First-principles data

Compound, Symmetry, Case, Theory, Remark, Result, experiment
tetragonal FeF₄, "I4̄2m, no. 121", -, r2SCAN+D3(BJ), doubtful: the cell is unstable against strain in DFT, elastic constant C11 46.48 GPa; elastic constant C12 -2.06 GPa; elastic constant C13 4.22 GPa; elastic constant C33 40.57 GPa; elastic constant C44 6.72 GPa, -
cubic MgScIr₄, "F4̄3m, no. 216", -, LDA, -, volume 15.9 Å³/atom, -
tetragonal BaRhIrSn₂, "I4̄m2, no. 119", -, PBEsol, -, density of states within about 0.2 eV of the Fermi level 0.419 states/eV per atom; shear modulus (Hill average) 39.97 GPa; Young's modulus (Hill average) 102.3 GPa; elastic constant C11 136.2 GPa; elastic constant C12 61.70 GPa; elastic constant C13 56.20 GPa, -
TaNiSi2, Cmcm, -, HSE06, -, computed band gap 0.00 eV, -
InAl3Se2Te4, Imm2, -, HSE06, doubtful: it includes the strain energy of another functional's geometry, formation energy -0.18 eV/atom, -
tetragonal Rh₃Ir₅, "I4̄m2, no. 119", -, r2SCAN, -, volume 14.1 Å³/atom, -
monoclinic C₁₀H₄Cl₂N₄Se₄, "P2₁/c, no. 14", -, HSE06+D3, -, computed band gap 2.18 eV, -
rhombohedral RaSrSTe, "R3m, no. 160", in the BaSrSTe lattice, r2SCAN+rVV10, -, hole mass (harmonic mean over directions) 0.497 m_e, -
orthorhombic CuMoO₄, "Cmcm, no. 63", -, r2SCAN, -, formation energy -1.64 eV/atom, CuMoO4 (P-1): formation enthalpy = -225 kcal/mol (298 K)
SrBi2O6, P-31m, at 2.5 GPa, HSE06, -, lattice constant a 5.527 Å; lattice constant c 5.274 Å; density 7.161 g/cm³; mean distance to the nearest neighbour 2.140 Å; shortest distance from Sr to its first shell of neighbours 2.534 Å; longest distance from Sr to its first shell of neighbours 2.534 Å, "SrBi2O6 (P-31m) at ambient pressure: a = 5.541, c = 5.34 Å (diffraction)"
cubic Ni₇Hg, "Fm3̄m, no. 225", -, MACE-MPA-0 (machine-learned potential), -, bulk modulus 177 GPa, -
tetragonal Cs₂InCl₅, "P4/mmm, no. 123", uniaxially strained by +0.5% along [100], r2SCAN, -, mean electron effective mass 0.66 m_e, -